| formula | space group | case | method | remark | result | measured |
|---|---|---|---|---|---|---|
| NbCo₃Si₅ (niobium cobalt silicide) | No. 119 | - | PBEsol | - | formation energy -0.6 eV per atom | - |
| Zn₄TeSSe₂ | No. 1 | - | r²SCAN | - | density 5.162 g/cm³; mean distance to the nearest neighbour 2.420 Å; lattice constant a 7.748 Å; lattice constant b 7.749 Å; lattice constant c 8.064 Å | - |
| 1T-TaS2 | P-3m1 | - | LDA | - | density of states within about 0.2 eV of the Fermi level 0.483 states/eV per atom; mean Fermi velocity 5.503 10⁵ m/s | - |
| Hf₂N₂O | No. 12 | biaxial ε∥ = +1%, (001) plane | PET-OMat-S+D3(BJ) (machine-learned potential) | - | energy relative to the unstrained cell 2.867 meV/atom; mean in-plane stress, positive in tension 3.907 GPa | - |
| Ca3MgB16 | Pm | - | PBEsol | - | formation energy -0.3 eV per atom | - |
| BaTa₄C₆ (barium tantalum carbide) | No. 123 | uniaxial [110] strain of +1% | r²SCAN | - | density of states within about 0.4 eV of the Fermi level 0.487 states/eV per atom; energy relative to the unstrained cell 0.406 meV/atom; uniaxial stress, positive in tension 0.777 GPa | - |
| HfZr₂TiO₈ (hafnium zirconium titanium oxide) | No. 21 | biaxial ε∥ = +3%, (010) plane | PBEsol | doubtful | static dielectric constant 54 | - |
| Fe-Ru-Zn compound FeRuZn₆ | No. 63 | - | SevenNet-0 (machine-learned potential) | - | volume 14 Å³ per atom | - |
| BaMnCO₃F₂ | No. 176 | ferromagnetic | PBE0-1/3 | - | theoretical band gap 7.4 eV | - |
| Ti4PdCu | P4/mmm | - | BLYP | - | volume 16 Å³ per atom | - |
| Ca2CdZnSe4 | I-42m | - | PET-OMat-S (machine-learned potential) | - | volume 31 Å³ per atom | - |
| C₁₁H₁₇NO₃ | No. 1 | pressurized to 4 GPa | r²SCAN+D3(BJ) | - | volume 7 Å³ per atom | C11H17NO3 (P1) at ambient pressure: volume 8.79 Å³/atom (150 K, diffraction) |
| gamma-MnS | No. 186 | pressurized to 2 GPa | PBEsol+SOC | not the ground state | magnetic moment 2.4 μB per atom | - |
| Ta-Nb-W-Ag compound Ta₃NbW₂Ag₂ | No. 25 | pressurized to 3 GPa | PBEsol+DMFT | - | largest lasting moment of a d shell in the paramagnet 0.109 μB; largest instantaneous moment of a d shell 1.750 μB; mass enhancement of the quasiparticles 1.025 | - |
| Pb₂SeS | No. 123 | - | HSE06 | - | volume 28 Å³ per atom | - |
| C₁₄H₁₄PtO₁₆ | No. 2 | - | rVV10 | - | formation energy -0.8 eV per atom | - |
| Hf3PtS4Te4 | R3m | - | MACE-MPA-0 (machine-learned potential) | - | lowest optical phonon at the zone centre (negative if imaginary) 39.37 cm⁻¹ | - |
| MgMoN₂ (magnesium molybdenum nitride) | No. 186 | - | PBEsol | - | volume 11 Å³ per atom | MgMoN2 (P63/mmc): volume 9.68 Å³/atom (298 K, diffraction) |
| vacancy-ordered double perovskite Rb₂PdBr₆ | - | - | r²SCAN+D3(BJ) | - | shear modulus (Hill average) 9.08 GPa; Young's modulus (Hill average) 23.29 GPa; Poisson's ratio (Hill average) 0.283 | - |
| Pb₂CaNAs | No. 123 | - | LDA | - | density of states within about 0.2 eV of the Fermi level 0.391 states/eV per atom | - |
| BaSeP₂O₈ | No. 12 | biaxial ε∥ = -4.5%, (001) plane | HSE06 | - | theoretical smallest direct gap 4.097 eV; energy relative to the unstrained cell 30.68 meV/atom; mean in-plane stress, positive in tension -7.794 GPa | - |
| V₃ZnN₂ (vanadium zinc nitride) | No. 194 | - | PET-MAD-S 1.6 (machine-learned potential) | - | formation energy -0.9 eV per atom | - |
| InGa₅P₃Sb₃ | No. 156 | cell parameters taken from InAl₅P₃Sb₃ | r²SCAN | - | mean distance to the nearest neighbour 2.485 Å; mean distance from the Ga site to its 4 nearest neighbours 2.534 Å | - |
| Al3B3N5P | Cm | - | rev-vdW-DF2 | - | volume 12 Å³ per atom | - |